First-principles data

HSE06 hybrid DFT run on hexagonal delafossite YCuO2, Lu on the Y site (Lu(Y)), 1 of 8 replaced finished: computed widest gap near the Fermi level = 3.947 eV, computed gap between filled and empty levels = 3.947 eV; vs observed: undoped YCuO2 (phase not stated): optical gap 3.5 eV
optB88-vdW run on HfS3 (P2_1/m, monoclinic), Ir on the Hf site (Ir(Hf)), doped with 25% iridium finished: computed widest gap near the Fermi level = 0.746 eV, computed gap between filled and empty levels = 0.098 eV; vs observed: undoped HfS3 (P21/m): band gap 1.95 eV
rVV10 run on WMo3STe7 (P1), Sb substituting for Te (site 7 of 7), 1 in 28 (remark: doubtful: it relaxed to a cell whose proportions differ from the given one's by over 8%) finished: computed widest gap near the Fermi level = 0.510 eV, computed gap between filled and empty levels = 0.000 eV
r2SCAN+rVV10 run on Zr3SnO8 (P-43m, cubic), Ga on the Sn site (Ga(Sn)), 1 of 4 replaced finished: computed widest gap near the Fermi level = 4.509 eV, computed gap between filled and empty levels = 0.000 eV
r2SCAN+rVV10 run on In2Ga3N5 (I-4m2), As substituting for N (site 2 of 3), 1 in 25 finished: computed widest gap near the Fermi level = 0.551 eV, computed gap between filled and empty levels = 0.551 eV; vs observed: In2Ga3N5 (alloy, P63mc): band gap 2.05 eV (film, optical transmission)
HSE06 hybrid DFT run on CuIn4AlSe8 (P-42m, tetragonal), Sb on the Se site (Sb(Se)) (next to 1 Cu and 2 In), 1 of 16 replaced finished: computed widest gap near the Fermi level = 0.252 eV, computed gap between filled and empty levels = 0.000 eV
r2SCAN+D3(BJ) run on Cu2SnBr6, neutral Cu-on-Sn antisite in a sheet, 36-atom cell finished: computed widest gap near the Fermi level = 0.496 eV, computed gap between filled and empty levels = 0.000 eV
M08-SO run on BaTiV2O8 (P-3m1), Br substituting for O (1-fold site), 1 in 24 (remark: doubtful) finished: computed widest gap near the Fermi level = 5.859 eV
HLE17 run on Tl2ZrS3 (P2_1/m, monoclinic) finished: computed widest gap near the Fermi level = 1.139 eV, computed gap between filled and empty levels = 1.139 eV
DFT (PBEsol) run on Cs3GaP2 (P2_1/c, monoclinic), Cd on the Ga site (Cd(Ga)) (site 1 of 2), 1 of 8 replaced finished: computed widest gap near the Fermi level = 0.928 eV, computed gap between filled and empty levels = 0.000 eV
DD-r2SCANH run on BeAg2GeS4 (I-4, tetragonal), Bi on the Ge site (Bi(Ge)), 1 of 4 replaced finished: computed widest gap near the Fermi level = 1.319 eV, computed gap between filled and empty levels = 0.955 eV, net spin moment of the cell = 1 μB, largest spin moment on one atom = 0.148 μB
HSE06 hybrid DFT run on MnCr2TiSe6 (R3, rhombohedral) finished: computed widest gap near the Fermi level = 0.523 eV, computed gap between filled and empty levels = 0.523 eV, largest spin moment on one atom = 4.393 μB
HSE06 hybrid DFT run on CdZnSeTe (R3m, rhombohedral), P on the Se site (P(Se)), doped with 25% phosphorus finished: computed widest gap near the Fermi level = 0.974 eV, computed gap between filled and empty levels = 0.000 eV
r2SCAN+D3(BJ)-ATM run on La6MoO12 (R-3, rhombohedral), S on the O site (S(O)) (next to 4 La), 1 of 24 replaced finished: computed widest gap near the Fermi level = 2.444 eV, computed gap between filled and empty levels = 2.444 eV
HSE06+D3(BJ) run on GaS (R-3m, rhombohedral), vanadium on the Ga site, 1 of 14 replaced finished: computed widest gap near the Fermi level = 1.838 eV, computed gap between filled and empty levels = 1.838 eV, net spin moment of the cell = 2 μB, largest spin moment on one atom = 1.862 μB; vs observed: GaS (3-layer polytype, R-3m): band gap 2.55 eV (film, room-temperature photoluminescence)
HSE06 hybrid DFT run on ordered Si0.5Ge0.25Sn0.25 (I2_12_12_1, orthorhombic), neutral antisite Si on the Sn sublattice (Si(Sn)), supercell of 32 atoms finished: computed widest gap near the Fermi level = 0.827 eV, computed gap between filled and empty levels = 0.827 eV
HSE06 hybrid DFT run on Ca3Gd4O9 (R3), Na substituting for Ca (site 2 of 3), 1 in 6 (remark: doubtful: the cell isn't fully relaxed) finished: computed widest gap near the Fermi level = 4.536 eV, net spin moment of the cell = 55 μB, largest spin moment on one atom = 6.934 μB
HSE06 hybrid DFT run on SrSnO3 (Imma, orthorhombic), W on the Sn site (W(Sn)), 1 of 6 replaced finished: computed widest gap near the Fermi level = 3.188 eV, computed gap between filled and empty levels = 0.543 eV, net spin moment of the cell = 2 μB, largest spin moment on one atom = 1.518 μB; vs observed: undoped SrSnO3 (orthorhombic perovskite, Pnma): band gap 4.27 eV (indirect)
PBE0 run on alpha-Ga2O3 (R-3c) finished: computed widest gap near the Fermi level = 5.372 eV, computed gap between filled and empty levels = 5.372 eV; vs observed: band gap 5.1 eV (α, corundum)
HSE06 hybrid DFT run on CdFeC2O6 (R-3, rhombohedral) (remark: doubtful) finished: computed widest gap near the Fermi level = 3.303 eV
HSE06+D3(BJ) run on HfSnPt2S8 (Cm, monoclinic), Bi on the Sn site (Bi(Sn)), 1 of 4 replaced (remark: doubtful) finished: computed widest gap near the Fermi level = 0.640 eV
HSE06 hybrid DFT run on ZnWO4 (P2/c), Ca substituting for Zn, 1 in 4 finished: computed widest gap near the Fermi level = 4.804 eV, computed gap between filled and empty levels = 4.804 eV
HSE06 hybrid DFT run on Cd5SSeTe3 (P1, triclinic), Ga on the Cd site (Ga(Cd)) (next to 1 S, 2 Se and 1 Te), 1 of 15 replaced finished: computed widest gap near the Fermi level = 0.796 eV, computed gap between filled and empty levels = 0.000 eV
HSE06 hybrid DFT run on La2OS2 (Ibam, orthorhombic), Cl on the O site (Cl(O)), 1 of 6 replaced finished: computed widest gap near the Fermi level = 1.839 eV, computed gap between filled and empty levels = 0.000 eV